Computed values

LDA+SOC run on hexagonal TaMoS4 (P-6m2), chlorine replacing sulfur (next to 3 Ta), doped with 25% chlorine and biaxially strained by -1% in the (0001) plane (remark: doubtful: the average over energy may be far from the value at the Fermi level itself, and can even change the other way) finished: density of states within about 0.4 eV of the Fermi level = 0.061 states/eV per atom
PBE run on orthorhombic CuSe2 (Pnnm) (remark: doubtful: it includes the strain energy of another functional's geometry) finished: energy of formation = -0.07 eV per atom [lab value: formation enthalpy = -43.1 kJ/mol, or -0.149 eV per atom (at 298 K, by calorimetry)]
LDA run on 3R-MoS2 (R3m), free-standing 2D crystal, 3-layer finished: computed smallest direct gap = 1.563 eV
PBE0@PBE run on trigonal In2GaAlN4 (11-20) (P3m1), film thickness 8.4 Å finished: computed smallest direct gap = 2.462 eV
PBE run on monoclinic Ag2BrI (100) (C2/m), film thickness 6.4 Å (remark: doubtful: the cells may differ in a second way, such as a distortion that only some of them made, so their differences needn't come from the stated change) finished: surface energy = 0.07 J/m²
PBEsol run on Nb3Mo3N4 (P4mm) finished: density of states within about 0.4 eV of the Fermi level = 0.367 states/eV per atom
PBE+D3(BJ) run on trigonal InGa3Te2Se2 (P3m1) finished: energy of formation = -0.40 eV per atom
MACE-MPA-0 (machine-learned potential) run on TaNb5O9Se3 (P31m) (remark: doubtful: it includes the strain energy of another functional's geometry) finished: energy of mixing from Ta2O3Se and Nb2O3Se in the P3m1 structure = 16.18 meV/atom
PBEsol run on tetragonal LaC2 (I4/mmm) finished: energy of formation = -0.14 eV per atom [lab value: formation enthalpy = -0.246 eV/atom (298 K)]
r²SCAN run on hexagonal Cu3Sn (P63/mmc) finished: energy of formation = 0.03 eV per atom [lab value: Cu3Sn (phase not stated): formation enthalpy = -30.1 kJ/mol]
PET-MAD-S 1.6+D3(BJ) (machine-learned potential) run on monoclinic BiSbBr6 (C2) finished: volume = 34.2 Å³ per atom
PBE run on orthorhombic Fe2PtPd (110) (Pmmm), film thickness 4.4 Å finished: work function = 4.85 eV
rev-vdW-DF2 run on tetragonal BaAl2Te4 (100) (I422), film thickness 12.7 Å finished: electron affinity = 3.68 eV
r²SCAN run on tetragonal RhCoAl2 (P4/mmm), neutral cobalt monovacancy, 32-atom supercell finished: mean outward shift of the defect site's first shell of neighbours = -0.046 Å, largest shift of a host atom = 0.048 Å
PBEsol run on rhombohedral InAlS3 (R-3), tin replacing aluminum, site fraction 1/6 finished: lattice constant a = 6.338 Å, lattice constant c = 17.24 Å, mean distance from the doped site to its 6 nearest neighbours = 2.608 Å, change in volume per atom = 3.023 %
HSE06@PBE run on orthorhombic Ge2N2O (Cmc21) finished: computed smallest direct gap = 4.002 eV